DFT-r2SCAN gives Mn8Ga3Ge in Amm2 a ΔEf of -0.1 eV atom⁻¹.

DFT-PBEsol gives MgHgI2 in P63/mmc a ΔEf of -0.8 eV atom⁻¹.

DFT-HSE06 predicts that Cd3Al2GaBi3Te3 in Cm, no. 8 has a ΔEf of -0.3 eV atom⁻¹.

MACE-MPA-0 (machine-learned potential) predicts that LaYSi2 in Amm2, no. 38 has a ΔEf of -0.8 eV atom⁻¹.

DFT-r2SCAN predicts that Sr2Au3Ag in Cm has a ΔEf of -0.7 eV atom⁻¹.

DFT-HSE06 gives CaAgAu3P2 in Amm2, no. 38 (remark: doubtful: it includes the strain energy of another functional's geometry) a ΔEf of -0.3 eV atom⁻¹.

optB88-vdW predicts that Ti4ZnN3 in P63/mmc has a ΔEf of -1.6 eV atom⁻¹.

MACE-MPA-0 (machine-learned potential) predicts that Pd8CdAu7Bi2 in Cm, no. 8 has a ΔEf of -0.2 eV atom⁻¹.

DFT-r2SCAN gives Pb4Cd3TeS2Se4 in Cm, no. 8 a ΔEf of -0.6 eV atom⁻¹.

r2SCAN-L predicts that Ti6BP2 in P-62m (remark: doubtful: it includes the strain energy of another functional's geometry) has a ΔEf of -1.0 eV atom⁻¹.

DFT-PBEsol gives ZrMn3In6 in Pm, no. 6 a ΔEf of 0.1 eV atom⁻¹.

rVV10 gives AgCrO3F in C2/m a ΔEf of -1.6 eV atom⁻¹.

DFT (LDA) predicts that Cu2Al in Cmcm, no. 63 (remark: doubtful: it includes the strain energy of another functional's geometry) has a ΔEf of -0.2 eV atom⁻¹. In experiments on Cu2Al (γ), the formation enthalpy is -68.9 kJ/mol.

DFT-HSE06 predicts that BaCaAg2TeSF2 in Imm2, no. 44 has a ΔEf of -2.1 eV atom⁻¹.

DFT-r2SCAN gives Pb2CdSTe2 in P-3m1, no. 164 a ΔEf of -0.5 eV atom⁻¹.

PET-MAD-S 1.6 (machine-learned potential) gives Sr2Hg3Al in P-6m2, no. 187 a ΔEf of -0.5 eV atom⁻¹.

r2SCAN+rVV10 predicts that Sn4PtS3Se7 in Cm has a ΔEf of -0.5 eV atom⁻¹.

BEEF-vdW predicts that PtTaNbTe6 in Cm, no. 8 has a ΔEf of -0.3 eV atom⁻¹.

DFT-r2SCAN predicts that MnAgIn2S4 in I-42m, no. 121 (remark: doubtful: it includes the strain energy of another functional's geometry) has a ΔEf of -0.6 eV atom⁻¹.

r2SCAN+SOC gives SrRhGa in P4/nmm (remark: doubtful: it includes the strain energy of another functional's geometry) a ΔEf of -0.7 eV atom⁻¹.

DFT-PBEsol predicts that BeSeO in P2_13, no. 198 has a ΔEf of -0.8 eV atom⁻¹.

MACE-MPA-0 (machine-learned potential) predicts that CoPt in P-3m1 has a ΔEf of 0.0 eV atom⁻¹. As measured, CoPt (P4/mmm) has a formation enthalpy of -25 kJ/mol (thermochemical compilation).

DFT-r2SCAN predicts that ZnCd2Hg2Se2Te3 in Cm, no. 8 has a ΔEf of -0.4 eV atom⁻¹.

MACE-MPA-0 (machine-learned potential) gives YbPb in P4/mmm, no. 123 a ΔEf of -0.6 eV atom⁻¹. Experiment gives it a formation enthalpy of -116.9 kJ/mol (298 K, Knudsen effusion mass spectrometry).